DFT results

r²SCAN gives AlN in the zinc blende structure with beryllium occupying 6.25% of the cation sites and compensating vacancies at 2.08% of the nitrogen sites (stress-free, Al45Be3N47 SQS supercell, one configuration) (remark: not checked against measurements) a lattice parameter a of 4.359 Å.
PBEsol gives La-doped wurtzite AlN with La on 4.17% of cation sites (stress-free, Al46La2N48 SQS supercell, one configuration) (remark: not checked against measurements) a lattice parameter a of 3.147 Å and a c-axis lattice constant of 5.037 Å.
r2SCAN+rVV10 gives bulk CsCl-type CoAl (at zero stress) (remark: not checked against measurements) a lattice constant a of 2.817 Å.
LDA gives O-doped zinc-blende Ga0.75Sc0.25N with 6.25% anion substitution and compensating cation vacancies on 2.08% of cation sites (stress-free, Ga35Sc12N45O3 SQS supercell, one configuration) (remark: not checked against measurements) a lattice parameter a of 4.543 Å.
r²SCAN predicts that ZnAu3 (R2) (axis convention c < b < a) has a lattice parameter a of 16.653 Å, a cell parameter along the b axis of 5.660 Å and a c lattice constant of 5.644 Å. As measured, it has a = 16.65, b = 5.585, c = 5.594 Å (diffraction, on the paper's own axes).
PBEsol predicts that rutile-phase TiO2 ((111) layer, 0% equibiaxial strain, I212121 space group, rutile aristotype axes a ≤ b) (remark: not checked against measurements; its symmetry isn't settled) has a lattice parameter a of 4.593 Å, a unit-cell edge length b of 4.593 Å, a c lattice parameter of 2.939 Å and a volume per formula unit of 31.00 Å^3.
LDA predicts that wurtzite AlN co-doped with Ca (25% of cation sites) and Ta (12.5% of cation sites) (stress-free, Al30Ca12Ta6N48 SQS supercell, one configuration) (remark: not checked against measurements) has a lattice parameter a of 3.297 Å and a c-axis lattice constant of 5.083 Å.
PBEsol predicts that rutile-phase TiO2 ((101) film strained 50% of the way to the lattice of MoO2, space group P1, the ideal rutile cell's axes) (remark: not checked against measurements) has a lattice parameter a of 4.611 Å, a unit-cell edge length b of 4.719 Å, a c lattice parameter of 2.926 Å, a volume per formula unit of 31.83 Å^3 and a maximum deviation of the cell angles from 90° of 1.3 deg.
PBEsol gives cubic zinc-blende GaN with 16.7% of the cations substituted by Mg and 16.7% by Hf (stress-free, Ga32Mg8Hf8N48 SQS supercell, one configuration) (remark: not checked against measurements) a lattice parameter a of 4.603 Å.
r²SCAN predicts that Sc-doped wurtzite AlN with Sc on 25% of cation sites (stress-free, Al36Sc12N48 SQS supercell, one configuration) has a lattice parameter a of 3.223 Å and a c-axis lattice constant of 5.010 Å.
LDA gives sphalerite-structure GaN:Sc (4.17 at.% of cations) (stress-free, Ga46Sc2N48 SQS supercell, one configuration) a lattice parameter a of 4.471 Å.
PBEsol gives vacancy-compensated Gd-doped Pca2₁ ZrO2, Gd on 6.25% of cation sites and vacancies on 1.56% of O sites ((111)-oriented film at -1% biaxial strain, single Zr30Gd2O63 special quasirandom structure) (remark: not checked against measurements) a lattice parameter a of 5.235 Å, a cell parameter b of 5.057 Å and a c-axis lattice constant of 5.112 Å.
r2SCAN+rVV10 gives vacancy-compensated Ti-doped GaN in the layered hexagonal phase, kept flat, with 12.5% Ti and 4.17% vacancies per cation site (stress-free, Ga40Ti6N48 SQS supercell, one configuration) (remark: not checked against measurements) a lattice parameter a of 3.323 Å and a c-axis lattice constant of 4.610 Å.
r²SCAN predicts that SnPb3Zr5 [P63/mcm] has a lattice parameter a of 8.928 Å and a c lattice constant of 6.015 Å.
PBEsol gives vacancy-compensated Sr-doped Pca2₁ ZrO2, Sr on 6.25% of cation sites and vacancies on 3.12% of O sites (stress-free, Zr30Sr2O62 SQS supercell, one configuration) (remark: not checked against measurements) a lattice parameter a of 5.279 Å, a cell parameter b of 5.056 Å and a c-axis lattice constant of 5.122 Å.
r²SCAN predicts that Y-doped wurtzite Al0.75Sc0.25N with Y on 2.08% of cation sites (stress-free, Al35Sc12YN48 SQS supercell, one configuration) (remark: not checked against measurements) has a lattice parameter a of 3.236 Å and a c-axis lattice constant of 5.030 Å.
r²SCAN gives wurtzite AlN co-doped with Zn (8.33% of cation sites) and Si (8.33% of cation sites) ((0001)-oriented film at -2% biaxial strain, single Al40Zn4Si4N48 special quasirandom structure) (remark: not checked against measurements) a lattice parameter a of 3.043 Å and a c-axis lattice constant of 5.048 Å.
r²SCAN predicts that Zn-Si co-doped h-BN-like Al0.75Sc0.25N (8.33% Zn, 8.33% Si of cation sites), constrained to be planar (stress-free, Al28Sc12Si4Zn4N48 SQS supercell, one configuration) (remark: not checked against measurements) has a lattice parameter a of 3.393 Å and a c-axis lattice constant of 4.286 Å.
PBEsol predicts that layered hexagonal GaN doped with 8.33 cat% Lu, held flat (in-plane cell vectors of the wurtzite phase's (0001) plane scaled by +3% biaxial strain, one special quasi-random Ga44Lu4N48 cell) (remark: not checked against measurements) has a lattice parameter a of 3.322 Å and a c-axis lattice constant of 4.783 Å.
PBEsol gives O-deficient orthorhombic Pca2_1 HfO2 with uncompensated vacancies on 3.12% of the O sites ((001) thin film biaxially strained by 0%, Hf32O62 simulation cell) (remark: not checked against measurements) a lattice parameter a of 5.227 Å, a cell parameter b of 5.014 Å and a c-axis lattice constant of 5.023 Å.
RPBE gives CrB-type NiHf (a < c < b) a lattice parameter a of 3.283 Å, a cell parameter along the b axis of 9.911 Å and a c lattice constant of 4.124 Å. Measurements on it find a = 3.22, b = 9.82, c = 4.12 Å (cell quoted from ICSD entry 638689, on the paper's own axes).
RPBE gives Ni2CaSi [P63/mmc] a lattice parameter a of 4.0302 Å and a c lattice constant of 10.0325 Å. Measurements on it find a = 4.004, c = 9.886 Å (diffraction).
r²SCAN gives layered hexagonal (held flat) AlN (clamped to the wurtzite phase's (0001) plane at +2% biaxial strain) (remark: not checked against measurements) a lattice parameter a of 3.169 Å and a c-axis lattice constant of 4.303 Å.
PBEsol predicts that the 8-formula-unit perovskite SrTiO3 cell containing 1 Y in place of Ti and 1 H on interstitial sites (lowest-energy config. found, stress = 0, SG P1, pseudocubic a ≤ b ≤ c) (remark: not checked against measurements) has a lattice parameter a of 3.890 Å, a unit-cell edge length b of 3.927 Å, a c lattice parameter of 4.048 Å, a volume per formula unit of 61.84 Å^3, a mean metal–anion–metal bridging angle between octahedra of 163.5 deg and a maximum deviation of the cell angles from 90° of 0.2 deg.
r2SCAN+rVV10 predicts that Y-doped wurtzite GaN with Y on 33.3% of cation sites ((0001)-oriented film at -1% biaxial strain, single Ga32Y16N48 special quasirandom structure) (remark: not checked against measurements) has a lattice parameter a of 3.364 Å and a c-axis lattice constant of 5.356 Å.
LDA gives Lu-doped wurtzite AlN with Lu on 33.3% of cation sites ((0001)-oriented film at 0% biaxial strain, single Al32Lu16N48 special quasirandom structure) (remark: not checked against measurements) a lattice parameter a of 3.290 Å and a c-axis lattice constant of 5.052 Å.
r²SCAN gives rs-GaN with 8.33 cation% Zn and 4.17 cation% Nb (stress-free, Ga42Zn4Nb2N48 SQS supercell, one configuration) (remark: not checked against measurements) a lattice parameter a of 4.246 Å.
r²SCAN predicts that rock salt Al0.67Sc0.33N with Ti on 4.17% of the cation sites and C on 4.17% of the anion sites (stress-free, one quasi-random Al30Sc16Ti2C2N46 cell) (remark: not checked against measurements) has a lattice parameter a of 4.235 Å.
RPBE gives magnesium [I4/mmm] (remark: the lattice has imaginary phonons at 295 K in one or more functionals) a lattice parameter a of 3.6777 Å and a c lattice constant of 3.5011 Å.
RPBE predicts that ZnCdPt2 [P4/mmm] has a lattice parameter a of 2.9765 Å and a c lattice constant of 7.4216 Å. Experimentally, it has a = 2.9, c = 7.24 Å (diffraction).
r2SCAN+rVV10 predicts that layered h-Al0.75Sc0.25N (constrained flat) with 6.25 cat.% Zn and charge-compensating nitrogen vacancies (2.08% of N sites) (stress-free, Al33Sc12Zn3N47 SQS supercell, one configuration) (remark: not checked against measurements) has a lattice parameter a of 3.419 Å and a c-axis lattice constant of 4.241 Å.
PBEsol predicts that Dy-doped rocksalt AlN with 33.3% of the cation sites substituted (stress-free, Al32Dy16N48 SQS supercell, one configuration) (remark: not checked against measurements) has a lattice parameter a of 4.444 Å.